{"compound": "monoclinic Ba2P7I", "space_group": "#11", "system": "neutral v_P defect (site 5 of 5), 40 atoms per supercell", "method": "PBEsol", "calculated occupied-unoccupied gap [eV]": 0.223}
{"compound": "Zr3Au2Al", "space_group": "I41/amd", "system": "neutral Al-on-Au antisite, 48-atom cell, from the pure elements", "method": "HSE06", "remark": "doubtful: it includes the strain energy of another functional's geometry", "formation energy E_f [eV]": -0.2}
{"compound": "monoclinic TaNbMo2Se8", "space_group": "#8", "method": "MACE-MPA-0 (machine-learned potential)", "remark": "doubtful: it includes the strain energy of another functional's geometry", "formation energy per atom [eV per atom]": -0.7}
{"compound": "Ge5Si3C6", "space_group": "Cm", "system": "P substituting for Ge (site 5 of 5), 1 in 20", "method": "GFN1-xTB (tight binding)", "density of states within about 0.4 eV of the Fermi energy [states/eV per atom]": 0.180}
{"compound": "orthorhombic RuFeSi", "space_group": "#63", "system": "(100) surface plane, 3.8-Å-thick slab", "method": "LDA", "remark": "doubtful: it includes the strain energy of another functional's geometry", "surface energy γ [J/m^2]": 2.6}
{"compound": "trigonal Y3Zn2Ga", "space_group": "#164", "system": "(11-20) surface plane, 10.0-Å-thick slab", "method": "PET-MAD-S 1.6 (machine-learned potential)", "surface energy γ [J/m^2]": 1.2}
{"compound": "cubic Sr2FeNiO6", "space_group": "#225", "system": "neutral Ni_Fe defect, 40 atoms per supercell", "method": "PBEsol+DMFT", "largest long-lived d-shell local moment in the paramagnetic state [Bohr magnetons]": 3.175, "largest instantaneous d-shell magnetic moment [Bohr magnetons]": 3.403}
{"compound": "orthorhombic SrPb3Ti4O12", "space_group": "#38", "system": "Al_Pb defect (site 1 of 3), site fraction 1/6", "method": "AM05", "remark": "doubtful: it includes the strain energy of another functional's geometry", "ΔE_sub [eV]": -1.3}
{"compound": "rhombohedral VZn3Ga3", "space_group": "#166", "system": "neutral Va_V defect, 28 atoms per supercell", "method": "HSE06", "density of states within about 0.4 eV of the Fermi energy [states/eV per atom]": 0.278}
{"compound": "hexagonal Zr2Zn2GaAl", "space_group": "#187", "method": "PBEsol", "elastic constant C33 [GPa]": 180.3, "elastic constant C44 [GPa]": 104.7, "νH": 0.213, "longitudinal sound velocity vl (polycrystalline) [km/s]": 5.950, "polycrystalline transverse sound velocity [km/s]": 3.591, "Debye temperature from elastic wave velocities [K]": 461.1}
{"compound": "hexagonal Zr2NiAsP", "space_group": "#194", "system": "(11-20) surface plane, 7.6-Å-thick slab", "method": "r²SCAN", "surface energy γ [J/m^2]": 1.9}
{"compound": "triclinic YBi5Sc2O12", "space_group": "#1", "method": "r²SCAN", "reciprocal of the direction-averaged inverse hole effective mass [m_0]": 1.467, "median energy of optical excitations [eV]": 6.486, "excess enthalpy over a mechanical mixture of R-3 Y3ScO6 and R-3 Bi3ScO6 [meV/atom]": 9.298}
{"compound": "orthorhombic Na2NiVF7", "space_group": "#74", "system": "neutral Va_Ni defect, 44 atoms per supercell", "method": "B1WC", "remark": "not the ground state; doubtful", "calculated max. energy gap near EF [eV]": 0.570}
{"compound": "cubic Ba2CuPoO6", "space_group": "#225", "system": "P_Po defect, site fraction 1/4", "method": "PBEsol", "ΔE_sub [eV]": -2.9}
{"compound": "triclinic CaGe2O5", "system": "Re_Ge defect (site 1 of 3), site fraction 1/8", "method": "PBEsol", "remark": "doubtful: two programs disagree under PBEsol", "largest local magnetic moment (spin contribution) [Bohr magnetons]": 1.550}
{"compound": "hexagonal Mg5Ni", "space_group": "#189", "method": "r²SCAN", "lattice parameter a [angstrom]": 5.246, "unit-cell edge length c [angstrom]": 4.766}
{"compound": "orthorhombic CrIrCo2", "space_group": "#63", "system": "(001) surface plane, 8.0-Å-thick slab", "method": "PBEsol", "remark": "doubtful", "mean nearest-neighbour (NN) spacing [angstrom]": 2.438, "vertical distance between the film's topmost and bottommost nuclei [angstrom]": 6.031, "shortest interatomic distance [angstrom]": 2.424}
{"compound": "tetragonal Fe2GaSi", "space_group": "#123", "method": "r²SCAN", "remark": "doubtful", "spin polarisation of the electronic states near the Fermi level [%]": -17.76}
{"compound": "ThCrS3", "space_group": "Pnma", "system": "(100) surface, 14.2 Å film", "method": "HSE06", "remark": "not the ground state", "largest local magnetic moment (spin contribution) [Bohr magnetons]": 3.381}
{"compound": "monoclinic TaMoS4", "space_group": "#7", "system": "isolated sheet, 2-layer stack", "method": "r2SCAN+D3(BJ)", "cleavage energy Ecl [J/m^2]": 0.5}
{"compound": "thortveitite-type In2Si2O7", "system": "Ti_In defect, site fraction 1/8", "method": "PET-OMat-S+D3(BJ) (machine-learned potential)", "ΔE_sub [eV]": -3.0}
{"compound": "chalcopyrite CuAlS2", "system": "Sn_Cu defect, site fraction 1/10", "method": "CAM-B3LYP", "remark": "doubtful", "calculated max. energy gap near EF [eV]": 2.992, "calculated occupied-unoccupied gap [eV]": 2.992, "measured": "undoped CuAlS2 (chalcopyrite, I-42d): band gap = 3.49 eV (direct)"}
{"compound": "Cu2HPS4", "space_group": "P1", "method": "SG4", "Hill-averaged shear modulus GH [GPa]": 28.45, "modulus of elasticity (Hill average) [GPa]": 71.74, "νH": 0.261, "longitudinal sound velocity vl (polycrystalline) [km/s]": 4.868, "polycrystalline transverse sound velocity [km/s]": 2.769, "Debye temperature from elastic wave velocities [K]": 363.1}
{"compound": "tetragonal NiGa5", "space_group": "#140", "system": "Pt_Ni defect, site fraction 1/4", "method": "HSE06", "remark": "doubtful", "density of states within about 0.4 eV of the Fermi energy [states/eV per atom]": 0.191}
{"compound": "spinel MgV2O4", "space_group": "Fd-3m", "method": "PBEsol", "remark": "not the ground state", "lattice parameter a [angstrom]": 8.344, "measured": "a = 8.42 Å"}
{"compound": "trigonal ZrTa2Pt2Se10", "space_group": "#164", "system": "neutral v_Se defect (site 5 of 5), 45 atoms per supercell", "method": "rVV10", "density of states within about 0.4 eV of the Fermi energy [states/eV per atom]": 0.385}
{"compound": "monoclinic La2NSeF", "space_group": "#12", "method": "PBEsol", "conduction-band effective mass [m_0]": 0.85}
{"compound": "tetragonal TiRhCu2", "space_group": "#123", "system": "neutral v_Cu defect, 32 atoms per supercell", "method": "r²SCAN", "density of states within about 0.4 eV of the Fermi energy [states/eV per atom]": 0.825}
{"compound": "Cu4Pd3In3Sn2", "space_group": "Cm", "method": "HSE06", "density of states within about 0.4 eV of the Fermi energy [states/eV per atom]": 0.312}
{"compound": "trigonal MnNiSe2", "space_group": "#164", "system": "neutral Ar_i defect, 36 atoms per supercell", "method": "HSE06", "remark": "doubtful", "total spin moment per cell [Bohr magnetons]": 27, "largest local magnetic moment (spin contribution) [Bohr magnetons]": 4.405}
{"compound": "monoclinic VOF2", "space_group": "#9", "system": "Cr_V defect, site fraction 1/8", "method": "r²SCAN", "total spin moment per cell [Bohr magnetons]": 9, "largest local magnetic moment (spin contribution) [Bohr magnetons]": 2.394}
{"compound": "tetragonal SrPt2CuGa", "space_group": "#119", "method": "SevenNet-0 (machine-learned potential)", "Hill-averaged shear modulus GH [GPa]": 11.22, "modulus of elasticity (Hill average) [GPa]": 32.38, "elastic constant C11 [GPa]": 112.1, "elastic constant C12 [GPa]": 69.46, "elastic constant C13 [GPa]": 99.35, "elastic constant C33 [GPa]": 143.5}